Computed values

boron subarsenide (B6As)
functional: hybrid DFT (HSE06)
calculated band gap: 3.38 eV
experiment: band gap 3.47 eV (0 K, photoluminescence at 8-294 K)

Zr2SnMoTe8 (P2/m)
functional: DFT (LDA)
remark: not the ground state
calculated band gap: 0.00 eV

MgZn3Te4 (Cm)
functional: PBE+D3(BJ)
calculated band gap: 1.18 eV
experiment: MgZn3Te4 (alloy, F-43m): band gap 2.4 eV (UV-vis-NIR transmittance)

NaCaSb (P4/nmm)
functional: hybrid DFT (HSE06)
calculated band gap: 1.56 eV

AuLiTe4 (P2/c), on the lattice of AuAgTe4
functional: PBEsol0
calculated band gap: 1.27 eV

InVTe4 (P2/m), (001) in-plane biaxial strain of +2.25%, no out-of-plane cell relaxation
functional: DFT (LDA)
calculated band gap: 0.00 eV

SnSi3 (P-4m2), +1.5% uniaxial deformation along [110]
functional: DFT (LDA)
remark: doubtful: the gap is so narrow that the bands may be crossed or inverted
calculated band gap: 0.12 eV

ZrTi3O8 (Cmmm), +4.5% shear strain between [100] and [010]
functional: r2SCAN+D3(BJ)-ATM
calculated band gap: 2.35 eV

Sr2Ti2As2OF2 (I4/mmm)
functional: DFT-PBEsol
calculated band gap: 0.00 eV

La3YO6 (Pm)
functional: hybrid DFT (HSE06)
calculated band gap: 5.34 eV

ZrCo3B2 (P6/mmm), in the unit cell of GdCo3B2
functional: AM05
calculated band gap: 0.00 eV

beryllium selenide (BeSe) (P42/mnm)
functional: GW (G₀W₀@PBE)
calculated band gap: 4.13 eV
experiment: BeSe (F-43m): band gap 4.2 eV

InGaS2 (P-6m2), +3% uniaxial strain along [0001]
functional: GW (G₀W₀@PBE)
calculated band gap: 2.18 eV

MgSc2C2 (P-6m2), +0.5% (0001) biaxial strain
functional: AM05
remark: doubtful: the gap is so narrow that the bands may be crossed or inverted
calculated band gap: 0.13 eV

galena (lead monosulfide)
functional: GW (G₀W₀@LDA)
calculated band gap: 0.86 eV
experiment: band gap 0.41 eV (bulk)

Cd3BeS3Se (R3m), +4.5% shear strain between [1-100] and [11-20]
functional: HSE06@PBE
calculated band gap: 2.31 eV

Li4MoO4 (I4/m)
functional: DFT (LDA)
calculated band gap: 0.00 eV

Si4GeSn3 (Cm)
functional: r2SCAN+rVV10
calculated band gap: 0.00 eV

Cd2SSe (P3m1)
functional: PBE+D3
calculated band gap: 0.76 eV

YRh3C (Pm-3m), +3% uniaxial deformation along [111]
functional: DFT (LDA)
calculated band gap: 0.00 eV

Mo3TiSe8 (Pmm2)
functional: DFT (LDA)
calculated band gap: 0.00 eV

CdBe3SeTe3 (Pmm2)
functional: hybrid DFT (HSE06)
calculated band gap: 2.83 eV

SnSi2CGe2 (Imm2)
functional: DFT-PBEsol
calculated band gap: 0.00 eV

zinc blende gallium monoarsenide
functional: HSE06@PBE
calculated band gap: 0.86 eV
experiment: band gap 1.42 eV (zincblende, 300 K, spectroscopic ellipsometry)

Cd5HgSe6 (Cm), +2.4% uniaxial deformation along [100]
functional: DFT-PBEsol
calculated band gap: 0.19 eV

SnGe3 (R3m)
functional: DFT (LDA)
calculated band gap: 0.00 eV

WMoS2Se2 (P-6m2), -2.4% (0001) biaxial strain
functional: GFN1-xTB (tight binding)
remark: doubtful: it relaxed to a cell whose proportions differ from the given one's by over 8%
calculated band gap: 1.35 eV
experiment: WMoS2Se2 (alloy, P63/mmc): optical gap 1.74 eV (nanostructure, UV-Vis absorbance)

Al3PAs2 (P3m1), (0001) in-plane biaxial strain of +2.4%, no out-of-plane cell relaxation
functional: PBE+D3(BJ)
calculated band gap: 1.43 eV

In2YAlN4 (Ama2)
functional: DFT (r2SCAN)
calculated band gap: 1.06 eV

LiBrF (I4/mmm)
functional: DFT (r2SCAN)
calculated band gap: 0.63 eV

MoPI (P-6m2), under an applied pressure of 2 GPa
functional: rev-vdW-DF2
calculated band gap: 0.00 eV

cubic antiperovskite Ca3BiN, in the unit cell of Ca3AuN
functional: DFT-PBEsol
calculated band gap: 0.23 eV